First-principles data

ZrTaSnTe6 [Cm] was studied in rVV10, where its bulk modulus K equals 29 GPa.
Within r2SCAN+SOC, the Sr-Pt-Ag compound Sr2PtAg [R3m] is found to have a near-Fermi-level density of states (DOS, window half-width ≈ 0.2 eV) of 0.644 states/eV per atom.
Within r2SCAN, TaMoN (tantalum molybdenum nitride) [P4/nmm] (under uniaxial strain of +1% in the [001] direction) is found to have a reflectance (589 nm) of 50.28 %, a RI at 589 nm of 3.656, an Im(ñ) at 589 nm of 2.781, a RI at 193 nm of 1.526 and an Im(ñ) at 193 nm of 2.714.
Hf3Ir [Pm-3n] was studied in r2SCAN, where its cell volume per atom equals 19.0 Å³ per atom.
CaH4O2Br2 [C2/m] was studied in SG4 (remark: without LO-TO splitting), where its highest phonon wavenumber at q = 0 (without LO–TO splitting) equals 3477 1/cm.
Y2CoPt3Si4 (yttrium cobalt platinum silicide) [P-4m2] was studied in r2SCAN+rVV10, where its ΔEf equals -1.08 eV atom⁻¹.
W3Mo4 [I4/mmm] was studied in MACE-MPA-0 (machine-learned potential), where its ΔEf equals 0.00 eV atom⁻¹.
Ta3W2Mo [Cmmm] was studied in EAM (force field), where its lowest optical phonon frequency at Γ (imaginary shown as negative) equals 82.01 1/cm.
Within r2SCAN, ZrNb3Si2 (zirconium niobium silicide) [Fmm2] ((010)-plane biaxial strain: +2%) is found to have a cell volume per atom of 17.4 Å³ per atom.
Within r2SCAN, the Fe-Cu-In compound FeCu12In3 [P4/mmm] (+4.5% [100] uniaxial strain, lateral dimensions fixed) is found to have a near-Fermi-level density of states (DOS, window half-width ≈ 0.4 eV) of 0.377 states/eV per atom, an electron spin polarization in an energy window around EF of -24.67 %, a highest spin moment of any atom of 3.115 Bohr magnetons, a strain energy of 11.70 meV atom⁻¹ and a σ (uniaxial, tension positive) of 6.196 GPa.
PbSb2O6-type nickel(II) antimonate was studied in HSE06, where its highest spin moment of any atom equals 1.782 Bohr magnetons. When NiSb2O6 (P42/mnm) is measured, the ordered moment is 1.6 μB (for Ni, 1.5 K, neutron powder diffraction).
Within HSE06+D3(BJ), arsenic dioxide [Pmna] is found to have a near-Fermi-level density of states (DOS, window half-width ≈ 0.4 eV) of 0.013 states/eV per atom.